Computed values

InO$_{2}$Rb (space group R$\bar{3}$m) by BEEF-vdW → lowest zone-center optical phonon frequency (negative if imaginary) 75.37 cm-1
AgAu$_{2}$CaZn$_{2}$ (space group P$\bar{3}$m1) by AM05 → E$_{form}$ -0.39 eV atom⁻¹
Ag$_{2}$CuLa (space group F$\bar{4}$3m) by r²SCAN → E$_{form}$ -0.07 eV atom⁻¹
MnCoRhSn (space group Pmmm) by PBEsol → ρ 9.895 g/cm3, mean distance to the closest neighbouring atom 2.641 Å, unit cell dimension a 3.344 Å, length of lattice vector b 4.088 Å, cell parameter along the c axis 4.118 Å, average of the 14 shortest interatomic distances from the Rh site 2.819 Å
AlB$_{2}$InN$_{4}$ (space group Pm), -2.25% [001] uniaxial strain by PBEsol → cell volume per atom 8.9 Å^3/atom
InLuSe$_{2}$ (space group R$\bar{3}$m) by LDA → calculated smallest valence-to-conduction band gap at the same k-point 1.194 eV
AgIn$_{4}$Pd$_{2}$Sr (space group Immm) by HISS → density of states within about 0.2 eV of the Fermi energy 0.303 states/eV per atom
Ga$_{2}$O$_{4}$Sr (space group C2), lattice fixed to that of SrAl$_{2}$O$_{4}$ by r²SCAN+D3(BJ) → relative permittivity ε$_{r}$ (electronic contribution, averaged over directions) 3.212, static refractive index n(0) averaged over directions 1.792
CHf$_{2}$N (space group P4/nmm) by SevenNet-0 (machine-learned potential) → E$_{form}$ -1.43 eV atom⁻¹
AgNaO$_{2}$ (space group C2/c) by r²SCAN+D4 → m$_{h}$* (harmonic average over directions) 2.533 m_e
CsPb$_{2}$RbSTe$_{2}$ (space group Cm) by MACE-MPA-0 (machine-learned potential) (remark: doubtful: it relaxed to a cell whose proportions differ from the given one's by over 8%) → Voigt–Reuss–Hill shear modulus 4.32 GPa, modulus of elasticity (Hill average) 11.60 GPa, maximum zone-centre vibrational frequency of the computational cell 178.2 cm-1, mixing energy relative to Cs$_{2}$Pb$_{2}$STe$_{2}$ and Rb$_{2}$Pb$_{2}$STe$_{2}$ in the C2/m structure 2.530 meV/atom, Voigt-Reuss-Hill Poisson ratio ν$_{VRH}$ 0.342, longitudinal wave velocity of the polycrystalline aggregate 1.928 km s⁻¹
ILi$_{6}$O$_{5}$P (space group F$\bar{4}$3m) by PBEsol → bulk modulus B$_{0}$ 59 GPa
Au$_{6}$ScZr (space group P4/mmm) by r²SCAN → E$_{form}$ -0.38 eV atom⁻¹
NiPtTa$_{6}$ (space group Pm$\bar{3}$) by r²SCAN (remark: without LO-TO splitting) → highest-frequency Γ mode without LO–TO splitting 271 cm-1
GeMgNa$_{2}$Te$_{4}$ (space group I$\bar{4}$) by r²SCAN (remark: doubtful: it relaxed to a cell whose proportions differ from the given one's by over 8%) → lowest zone-center optical phonon frequency (negative if imaginary) 33.87 cm-1, relative permittivity ε$_{r}$ (electronic contribution, averaged over directions) 5.572, static refractive index n(0) averaged over directions 2.361
BiNbZr (space group I4/mmm) by r²SCAN → ρ 9.681 g/cm3, mean distance to the closest neighbouring atom 3.001 Å, unit cell dimension a 4.238 Å, cell parameter along the c axis 15.02 Å, average of the 9 shortest interatomic distances from the Bi site 3.009 Å
HfTiW (space group Imma) by PET-OMat-S (machine-learned potential) → cell volume per atom 18.4 Å^3/atom
ordered Hf$_{0.5}$Zr$_{1.5}$Ag (space group P4mm) by PET-OMAD-S (machine-learned potential) (remark: without LO-TO splitting) → highest-frequency Γ mode without LO–TO splitting 197 cm-1
rutile O$_{2}$Sn (space group P4$_{2}$/mnm) by r²SCAN → elastic constant C$_{33}$ 436.2 GPa, elastic constant C$_{44}$ 100.0 GPa, Voigt-Reuss-Hill Poisson ratio ν$_{VRH}$ 0.295, longitudinal wave velocity of the polycrystalline aggregate 7.033 km s⁻¹, polycrystalline transverse sound velocity 3.794 km s⁻¹, Debye temperature (elastic) 548.5 K [experimental value: C33 = 449.6 GPa (single crystal), C44 = 103.1 GPa (cassiterite (rutile structure), 298 K), Poisson's ratio = 0.29 (298 K), longitudinal speed of sound = 6.95 km/s (cassiterite), transverse speed of sound = 3.809 km/s (single crystal, Voigt-Reuss-Hill average of ultrasonic elastic constants), Debye temperature = 554.8 K (rutile, 298 K, from elastic constants, Hill average of measured single-crystal constants)]
Ca$_{2}$CuIn (space group P4/mmm) by HSE06 (remark: doubtful: it includes the strain energy of another functional's geometry) → E$_{form}$ -0.23 eV atom⁻¹
Be$_{2}$F$_{3}$I (space group Cm) by r²SCAN+rVV10 → cell volume per atom 18.8 Å^3/atom
InSnTe (space group R$\bar{3}$m) by r²SCAN+rVV10 → lowest zone-center optical phonon frequency (negative if imaginary) 29.69 cm-1
CN$_{3}$Ta$_{4}$ (space group Cmm2) by PBEsol → bulk modulus B$_{0}$ 347 GPa
Ag$_{5}$InO$_{4}$ (space group P2/m) by PBEsol → density of states within about 0.2 eV of the Fermi energy 0.401 states/eV per atom
ScGa3Se2Te4 (space group R3m) by HSE06 → calculated band gap E$_{g}$ 0.00 eV
B19 MoRh, -1.2% [010] uniaxial strain by HISS → density of states within about 0.2 eV of the Fermi energy 0.593 states/eV per atom, mean Fermi speed 6.613 10⁵ m/s, strain energy 3.489 meV/atom, σ (uniaxial, tension positive) -6.413 GPa
Ca$_{2}$O$_{6}$Os (space group P$\bar{3}$) by LDA → E$_{form}$ -2.25 eV atom⁻¹
IrNi (space group P4/mmm) by HSE06 (remark: doubtful: it includes the strain energy of another functional's geometry) → E$_{form}$ 0.15 eV atom⁻¹
BaO$_{3}$Pd (space group P6$_{3}$mc) by MACE-MPA-0 (machine-learned potential) → cell volume per atom 15.9 Å^3/atom
Ba$_{2}$Cu$_{3}$S$_{5}$ (space group Cmmm) by r²SCAN → E$_{form}$ -1.06 eV atom⁻¹
BaLa$_{2}$O$_{4}$ (space group Cmcm) by r²SCAN → cell volume per atom 18.4 Å^3/atom
Al4N3Sb (space group P3m1), at 3 GPa by r²SCAN → ρ 4.059 g/cm3, mean distance to the closest neighbouring atom 1.985 Å, average of the 4 shortest interatomic distances from the Sb site 2.990 Å